DFT results

| Compound | Theory | Volume [Å³ per atom] | experimental value |
|---|---|---|---|
| fluorite-type SiO₂ | DFT (r2SCAN) | 7.7 | SiO2 (P3121): volume 12.58 Å³/atom (diffraction) |